First-principles data

When N1 Re3 (space group No. 187) (+1% biaxial strain in the (11-20) plane) is calculated with DFT-PBEsol, the V/N is 12 Å³ per atom.

When Ga1 Ge2 Sb1 Te5 (space group No. 156) (+2% biaxial strain in the (0001) plane, other dimensions held) is calculated with PBE+rVV10L, the strain energy per atom is 6.466 meV atom⁻¹ and the average in-plane stress (σ_xx + σ_yy)/2 (tensile > 0) is 1.789 GPa.

We ran DFT-PBEsol on Bi2 Mg1 Ni2 Ti1 (space group No. 160) (+1% biaxial strain in the (0001) plane) and found that its relative change in the (0001) interplanar spacing is -0.723 %.

We ran DFT-PBE on MoCo2Ni (space group Pmm2) (on the lattice of MnCo2Ni) and found that its electronic density of states near the Fermi level (within about 0.2 eV) is 1.118 states/eV per atom, its average v_F is 2.591 10⁵ m/s and its spin polarization near the Fermi level is -19.02 %.

We ran PW91 on PtNi3 (space group C2/m) (no spin) (remark: doubtful) and found that its electronic density of states near the Fermi level (within about 0.4 eV) is 2.009 states/eV per atom.

We ran DFT (LDA) on Hf1 O4 Si1 (space group No. 109) (remark: without LO-TO splitting) and found that its highest Γ-point phonon frequency is 916 cm-1. Measurements on Hf1 O4 Si1 (I41/amd) find a highest zone-centre phonon of 1018 cm⁻¹ (Raman spectroscopy).

We ran DFT-PBEsol on Ge2 Na1 (space group No. 164) (on the lattice of SrGe2) and found that its electronic density of states near the Fermi level (within about 0.2 eV) is 0.469 states/eV per atom and its average v_F is 5.069 10⁵ m/s.

We ran DFT-PBE on Si8 Ta1 W3 (space group No. 139) (+2% uniaxial strain along [001]) and found that its unit-cell parameter a is 4.566 Å, its lattice parameter c is 16.22 Å, its calculated density is 9.399 g/cm3, its mean nearest-neighbor separation is 2.650 Å, its minimum first-shell coordination distance d_min of Ta is 2.656 Å and its distance from tantalum to the furthest atom in its first coordination sphere is 2.716 Å.